Cu₂Co₃ intermetallic (P-3m1, trigonal), on the lattice of Cu2Al3 by PW91 → density of states within about 0.2 eV of the Fermi level 1.497 states/eV per atom, spin polarisation near the Fermi level -77.40 %, largest spin moment on one atom 1.886 μB
vanadium molybdenum nitride (VMoN₂) (P-6m2, hexagonal), on the lattice of TiMoN2 by DFT-PBEsol → lowest optical phonon at the zone centre (negative if imaginary) 216.5 cm⁻¹
platinum palladium silicide (Pt₃Pd₅Si₄) (P3m1, trigonal) by MACE-MPA-0 (machine-learned potential) → volume 15 Å³ per atom
CoNi intermetallic (Pm-3m, cubic) by DFT-PBEsol → density of states within about 0.2 eV of the Fermi level 1.786 states/eV per atom, mean Fermi velocity 2.193 10⁵ m/s, spin polarisation near the Fermi level -79.67 %, largest spin moment on one atom 1.656 μB [experiment: CoNi (Fm-3m): ordered moment = 1.8 μB (for Co, neutron diffraction)]
hcp Ni (P63/mmc) by MEAM (force field) → volume 11 Å³ per atom [experiment: Ni (Fm-3m): volume = 10.94 Å³/atom (293 K, diffraction)]
aluminum gallium zinc oxide (AlGaZnO₄) (R3m, rhombohedral), +3% uniaxial strain along [11-20] by PBE+D3(BJ) → mean electron effective mass 0.25 electron masses
niobium molybdenum vanadium oxide (NbMoV₂O₈) (Pmmm, orthorhombic), +0.8% biaxial strain in the (001) plane by DFT-PBE → calculated band gap 0.0 eV
fluorite-type PtAl2 (Fm-3m) by AM05 → density of states within about 0.2 eV of the Fermi level 0.391 states/eV per atom, mean Fermi velocity 9.952 10⁵ m/s, shear modulus (Hill average) 41.33 GPa, Young's modulus (Hill average) 112.9 GPa, elastic constant C11 186.3 GPa, elastic constant C12 117.0 GPa
sodium lithium manganese oxide (NaLiMn₂O₄) (P2, monoclinic) by PBE+U → largest spin moment on one atom 3.729 μB
CrBr3 (R-3) by vdW-DF2 → net magnetic moment 0.8 μB per atom [experiment: saturation moment per atom = 0.7725 μB (SQUID magnetometry)]
potassium gold fluoride (K₂AuF₅) (Cmcm, orthorhombic) by r²SCAN+D4+SOC (remark: doubtful: it includes the strain energy of another functional's geometry) → formation energy -2.1 eV per atom
FePd (R-3m), -2% biaxial strain in the (0001) plane by DFT-PBEsol → volume 13 Å³ per atom
Cd₃SSeTe (P3m1, trigonal) by DFT-PBEsol → volume 29 Å³ per atom
scandium barium bismuth oxide (ScBa₂BiO₆) (P4/mmm, tetragonal) by LAK (remark: doubtful: it includes the strain energy of another functional's geometry) → formation energy -2.6 eV per atom
CrPCl, nanosheet, +2% uniaxial strain in its plane, at right angles to a shortest lattice vector by HSEsol (remark: doubtful) → electron affinity 5.3 eV
scandium zinc indium oxide (ScZnInO₄) (R3m, rhombohedral) by AM05 → calculated smallest direct gap 1.567 eV
Ti (Fm-3m) by MS2 → volume 17 Å³ per atom [experiment: Ti (P63/mmc): volume = 17.64 Å³/atom (diffraction)]
AlVAs₂I₂ (Amm2, orthorhombic) by PBE+D3(BJ) → volume 25 Å³ per atom
NaTlZn2Cl6 (Pmm2), at 5 GPa by PET-OMat-S (machine-learned potential) → volume 22 Å³ per atom
vanadium silicide (VSi) (Amm2, orthorhombic) by DFT-PBE → formation energy -0.3 eV per atom
lead tin telluride (Pb₄SnTe₅) (C2/m, monoclinic) by MACE-MPA-0 (machine-learned potential) → shear modulus (Hill average) 20.37 GPa, Young's modulus (Hill average) 51.83 GPa
LaRu2Ge2 (I4/mmm), +2% biaxial strain in the (110) plane, other dimensions held by DFT-PBEsol → density of states within about 0.2 eV of the Fermi level 0.471 states/eV per atom, energy relative to the unstrained cell 13.21 meV/atom, mean in-plane stress, positive in tension 5.416 GPa
MnSnBi (Fmmm) by DFT (LDA) → formation energy 0.2 eV per atom
strontium hafnium titanium oxide (Sr₂HfTiO₆) (Amm2, orthorhombic), -3% biaxial strain in the (001) plane, other dimensions held by DFT-PBE (remark: doubtful) → hole mass (harmonic mean over directions) 1.264 m_e
Hf₈C₃N₃ (C2/m, monoclinic), C2/m order with 67% unlike pairs by DFT-r2SCAN → density of states within about 0.4 eV of the Fermi level 0.431 states/eV per atom, energy relative to the C2/m order with 33% unlike pairs -13.07 meV/atom
magnesium lead sulfide (MgPbS₂) (Pmmn, orthorhombic), -2% uniaxial strain along [100] by DFT-PBEsol → lowest optical phonon at the zone centre (negative if imaginary) -81.84 cm⁻¹, mean electronic relative permittivity 9.642, long-wavelength refractive index (mean over directions) 3.105
FeCoNi₂ intermetallic (Fm-3m, cubic) by DFT-PBEsol → net magnetic moment 1.4 μB per atom
hafnium zirconium oxide (HfZrO₄) (P-4m2, tetragonal) by SCAN → volume 11 Å³ per atom
HS (P4₁2₁2, tetragonal) by rev-vdW-DF2 → volume 16 Å³ per atom
WSeS (P-6m2, hexagonal) by DFT-r2SCAN (remark: doubtful: it includes the strain energy of another functional's geometry) → formation energy -0.7 eV per atom
Tl₂LiSbI₆ (Fm-3m, cubic) by PET-OMat-S (machine-learned potential) → lowest optical phonon at the zone centre (negative if imaginary) -38.73 cm⁻¹
Sn₅S₃Se₇ (P3m1, trigonal) by rev-vdW-DF2 → lattice constant a 3.814 Å, lattice constant c 30.25 Å, density 5.413 g/cm³, mean distance to the nearest neighbour 2.693 Å